Within WC, fcc gold is found to have an electronic DOS in a window of about ±0.2 eV centered on the Fermi energy of 0.285 states/eV per atom and a mean magnitude of the group velocity on the Fermi surface of 13.35 10⁵ m/s.

rhombohedral Li$_2$SnMoO$_6$ [R$\bar{3}$] was studied in DFT-LDA, where its mean atomic volume equals 10 Å³ per atom.

orthorhombic LiC [Immm] was studied in SCAN, where its theoretical smallest direct gap equals 3.978 eV.

GeSi2 [Cm] (+0.75% uniaxial strain along [001]) was studied in GFN1-xTB (tight binding), where its strain energy per atom equals 0.343 meV per atom and its uniaxial stress (tension positive) equals 0.657 GPa.

cubic Si$_3$As$_4$ [P$\bar{4}$3m] was studied in DFT (PBE), where its bulk elastic modulus equals 58 GPa.

Within DFT-LDA, NbWMo2Se8 [P3m1] is found to have an electronic DOS in a window of about ±0.4 eV centered on the Fermi energy of 0.213 states/eV per atom.

rhombohedral ordered Na$_{0.5}$Li$_{0.5}$Ta$_{0.5}$Nb$_{0.5}$O$_3$ [R3] was studied in MACE-MPA-0 (machine-learned potential), where its lowest optical-branch frequency at the BZ center (negative for an imaginary mode) equals 122.5 cm⁻¹.

Within PW91, Ba2Au3Sb3O8 [R32] (at 7.5 GPa) is found to have a mean atomic volume of 16 Å³ per atom.

Within DFT (PBEsol), rhombohedral ordered Al$_{1.5}$Ga$_{0.5}$O$_3$ [R$\bar{3}$] ((0001) biaxial strain, ε = +1%) is found to have a relative change in the (0001) interplanar spacing of -0.563 %.

MgS [P63mc] was studied in DFT-LDA, where its direction-averaged hole mass m$_h$ (harmonic mean) equals 0.662 m0.

4H-silicon carbide (initial structure: P63mc) was studied in PET-OMat-S (machine-learned potential), where its E$_f$ equals -0.3 eV per atom. Experiment gives it a formation enthalpy of -66.6 kJ/mol (4H).

Within rev-vdW-DF2, rhombohedral GeGa$_2$Te$_4$ [R$\bar{3}$m] (at 4.5 gigapascals) is found to have a mean atomic volume of 25 Å³ per atom.

Within PET-OMat-S (machine-learned potential), GaBNP [P3m1] is found to have an E$_f$ of -0.4 eV per atom.

cubic Cu$_2$NiSn [F$\bar{4}$3m] was studied in DFT (PBE) (remark: without LO-TO splitting), where its highest optical phonon frequency at Γ equals 195 cm⁻¹.

Within DFT (PBEsol), orthorhombic ordered SnHf$_{0.5}$Ti$_{0.5}$O$_3$ [Amm2] ([001] axis strained uniaxially by +1.2%) is found to have a lattice parameter along the a axis of 7.801 Å, a cell parameter along the b axis of 5.723 Å, a unit-cell edge length c of 5.998 Å, a ρ of 6.943 g/cm³, a mean nearest-neighbour distance of 1.969 Å and a min. O–1NN distance of 1.821 Å.

Within PET-OMat-S (machine-learned potential), NiAs-type chromium antimonide [P6$_3$/mmc] is found to have an E$_f$ of 0.1 eV per atom. Measurements on CrSb (P63/mmc) find a formation enthalpy of -5.999 kJ/mol (powder, 298 K, high-temperature direct synthesis calorimetry).